Computed values

Within DFT-PBEsol, Sc$_{3}$TaO$_{7}$ [C222$_{1}$] is found to have a directional harmonic mean hole mass ⟨1/m$_{h}$*⟩⁻¹ of 1.872 m_0.
BeZn$_{4}$S$_{5}$ [I$\bar{4}$m2] was studied in DFT-r2SCAN, where its directional harmonic mean hole mass ⟨1/m$_{h}$*⟩⁻¹ equals 0.447 m_0.
Within optB88-vdW, Be3ZnSe4 [P-43m] (at 5 GPa) is found to have a lowest zone-centre optic mode frequency (negative when imaginary) of 100.7 cm-1.
BiCuO$_{4}$ [Cmmm] was studied in DFT-HSE06 (remark: without LO-TO splitting), where its highest Γ-point phonon frequency equals 716 cm-1.
Within DFT-r2SCAN, Heusler-type trimanganese silicide (uniaxial [001] strain of -1.2%) is found to have an electronic DOS in a window of about ±0.2 eV centered on the Fermi energy of 0.442 states/eV per atom, a ⟨v$_{F}$⟩ of 2.879 10⁵ m/s, a spin polarization P close to the Fermi level of -90.08 % and a maximum local spin moment of 1.649 Bohr magnetons. When unstrained Mn3Si (Heusler type, Fm-3m) is measured, the ordered moment is 0.2 μB (for Mn, Mn II site, approximate).
Within DFT-PBEsol, Ag$_{2}$PbSnS$_{2}$Se$_{2}$ [C2] is found to have an average electron effective mass of 0.48 m_0.
Ca4AsP11 [P1] (-1% biaxial strain in the (100) plane) was studied in DFT-r2SCAN, where its lattice parameter a equals 5.881 Å, its length of lattice vector b equals 7.732 Å, its c equals 8.262 Å, its D$_{calc}$ equals 2.703 g cm⁻³, its average nearest-neighbor distance ⟨d$_{NN}$⟩ equals 2.383 Å and its smallest first-neighbour distance of calcium equals 2.918 Å.
Within DFT-r2SCAN, Sc2GeO5 [Cmc21] (on the lattice of Sc2SiO5) (remark: without LO-TO splitting) is found to have a highest Γ-point phonon frequency of 920 cm-1.
LiAl$_{2}$BiO$_{6}$ [R3] was studied in DFT-PBEsol, where its ΔE$_{f}$ equals -2.12 eV/atom.
Mg2PtZn3 [R-3m] was studied in PET-OMat-S (machine-learned potential), where its mean atomic volume equals 16.4 Å3/atom.
silver aluminum sulfide [P3m1] was studied in AFQMC, where its E$_{coh}$ equals 4.000 eV/atom.
TiCo$_{2}$In [Fm$\bar{3}$m] (in the unit cell of HfCo$_{2}$In) was studied in DFT-r2SCAN (remark: doubtful; without LO-TO splitting), where its highest Γ-point phonon frequency equals 197 cm-1.
MgZnSi2Sb4 [I-4] was studied in N12, where its ΔE$_{f}$ equals 0.08 eV/atom.
Within DFT-PBEsol, Mg6NbV2Pb3 [C2/m] (on the lattice of Mg6Ti2NbPb3) (remark: without LO-TO splitting) is found to have a highest Γ-point phonon frequency of 287 cm-1.
Mg$_{2}$ZnCd$_{3}$Se$_{3}$Te$_{3}$ [Cm] was studied in DFT-r2SCAN, where its D$_{calc}$ equals 4.925 g cm⁻³, its average nearest-neighbor distance ⟨d$_{NN}$⟩ equals 2.638 Å, its lattice parameter a equals 7.601 Å, its length of lattice vector b equals 13.17 Å, its c equals 7.646 Å and its angle between the a and c axes of the conventional cell equals 109.4 °.
Cs$_{2}$SrCl$_{4}$ [I4/mmm] (in the unit cell of Cs$_{2}$CaCl$_{4}$) was studied in DFT-r2SCAN, where its average nearest-neighbor distance ⟨d$_{NN}$⟩ equals 2.917 Å and its average nearest-neighbor distance at the 6-coordinate Sr site equals 2.744 Å.
PtIn [R$\bar{3}$m] was studied in PET-OMAD-S (machine-learned potential), where its mean atomic volume equals 17.4 Å3/atom.
NbW$_{6}$ [R$\bar{3}$m] was studied in DFT-r2SCAN, where its room-temperature resistivity equals 4.7 μΩ·cm.
MnNi$_{2}$Al$_{3}$ [P4/mmm] was studied in PET-OMat-S (machine-learned potential) (remark: without LO-TO splitting), where its highest Γ-point phonon frequency equals 336 cm-1.
AgMg$_{2}$GaS$_{4}$ [I$\bar{4}$2m] was studied in DFT-r2SCAN, where its D$_{calc}$ equals 3.328 g cm⁻³, its average nearest-neighbor distance ⟨d$_{NN}$⟩ equals 2.360 Å, its lattice parameter a equals 5.738 Å, its c equals 10.74 Å and its average distance between Mg and its 4 nearest neighbours equals 2.447 Å.
Ca$_{6}$NiPd$_{2}$In$_{3}$ [Cmmm] was studied in DFT-r2SCAN, where its ΔE$_{f}$ equals -0.46 eV/atom.
cubic perovskite strontium ferrate(IV) (+4.5% axial strain along [001] at fixed cross-section) was studied in DFT-r2SCAN, where its electronic DOS in a window of about ±0.2 eV centered on the Fermi energy equals 0.135 states/eV per atom, its spin polarization P close to the Fermi level equals 48.15 %, its maximum local spin moment equals 3.364 Bohr magnetons, its E(ε) − E(0) equals 16.09 meV atom⁻¹ and its uniaxial normal stress (compression negative) equals 9.812 GPa. When unstrained SrFeO3 (cubic perovskite, Pm-3m) is measured, the ordered moment is 2.7 μB (for Fe, 77 K, stoichiometric, helical order).
Within DFT-PBEsol, ordered Mo$_{1.5}$W$_{1.5}$Pt [R32] (in the unit cell of Ta$_{3}$Mo$_{3}$Pt$_{2}$) (remark: without LO-TO splitting) is found to have a highest Γ-point phonon frequency of 234 cm-1.
Within DFT-HSE06, Ga$_{3}$AlN$_{3}$P [P3m1] is found to have a ΔE$_{f}$ of -0.43 eV/atom.
Within PET-MAD-S 1.6 (machine-learned potential), ordered AlP$_{0.25}$As$_{0.5}$Sb$_{0.25}$ [R3m] (uniaxial [0001] strain of +2%) is found to have an E(ε) − E(0) of 3.432 meV atom⁻¹ and a uniaxial normal stress (compression negative) of 2.346 GPa.
Within optB86b-vdW, Pb2Sn2S3Te [Pmmm] is found to have a computed electronic band gap of 0.00 eV.
RuNiCu [P4mm] was studied in DFT-PBEsol, where its S-wave velocity of the polycrystalline material equals 2.894 km/s and its Debye temperature from elastic wave velocities equals 424.6 K.
Within EAM (force field), NiAu$_{7}$ [Fm$\bar{3}$m] is found to have a lowest zone-centre optic mode frequency (negative when imaginary) of 41.75 cm-1.
Within DFT-PBEsol, In5Al2As5Bi2 [R3m] is found to have a lowest zone-centre optic mode frequency (negative when imaginary) of 17.19 cm-1.
Ge$_{2}$N$_{2}$O [Cmc2$_{1}$] (uniaxial [010] strain of +2%) was studied in DFT-PBEsol, where its mean atomic volume equals 14.0 Å3/atom. Measurements on unstrained Ge2N2O (Cmc21) find a volume of 13.68 Å³/atom (diffraction).
TiRhCu4 [F-43m] was studied in PET-OMAD-S (machine-learned potential), where its ΔE$_{f}$ equals -0.18 eV/atom.
Cs2TiBr5I [I4mm] was studied in PET-MAD-S 1.6 (machine-learned potential), where its mean atomic volume equals 36.4 Å3/atom.